{"formula": "RuTi4Si3", "sg": "I4/mcm, #140", "xc": "r2SCAN", "volume [Å³ per atom]": 15}
{"formula": "Co3LuB2", "sg": "P6/mmm, #191", "xc": "r2SCAN", "volume [Å³ per atom]": 10, "lab value": "volume 10.77 Å³/atom (diffraction)"}
{"formula": "Au2NaKO4", "sg": "P2/m, #10", "xc": "r2SCAN+rVV10", "volume [Å³ per atom]": 15}
{"formula": "TaCuF8", "sg": "C2/m, #12", "xc": "r2SCAN", "volume [Å³ per atom]": 13}
{"formula": "EuSrS2", "sg": "R-3m, #166", "xc": "r2SCAN", "volume [Å³ per atom]": 27}
{"formula": "gamma-potassium nitrate", "xc": "r2SCAN", "volume [Å³ per atom]": 15, "lab value": "volume 15.92 Å³/atom (diffraction)"}
{"formula": "YGdI6", "sg": "R3, #146", "xc": "r2SCAN+rVV10", "volume [Å³ per atom]": 43}
{"formula": "NbOsCoO6", "sg": "P4_2nm, #102", "xc": "r2SCAN", "volume [Å³ per atom]": 11}
{"formula": "Li2CrO4", "sg": "Ccce", "case": "no spin", "xc": "r2SCAN+rVV10", "volume [Å³ per atom]": 11, "lab value": "Li2CrO4 (R-3): volume 12.68 Å³/atom (diffraction)"}
{"formula": "FeLi2F4", "sg": "C2/m, #12", "xc": "r2SCAN+U", "volume [Å³ per atom]": 11}
{"formula": "Ag7Ge2Cl11", "sg": "C2/m", "xc": "r2SCAN", "volume [Å³ per atom]": 23}
{"formula": "Cr2CoNaO8", "sg": "C2/m, #12", "xc": "r2SCAN", "volume [Å³ per atom]": 12}
{"formula": "L21 GaMnNi2", "xc": "PBE", "volume [Å³ per atom]": 12}
{"formula": "SrNb2O6 (strontium metaniobate)", "sg": "Amm2, #38", "xc": "r2SCAN", "volume [Å³ per atom]": 14, "lab value": "SrNb2O6 (P21/c): volume 13.18 Å³/atom (diffraction)"}
{"formula": "Heusler InCu2La", "xc": "PBE", "volume [Å³ per atom]": 21, "lab value": "volume 20.14 Å³/atom (diffraction)"}
{"formula": "Li4CdWN4", "sg": "I-42m", "xc": "r2SCAN+rVV10", "volume [Å³ per atom]": 11}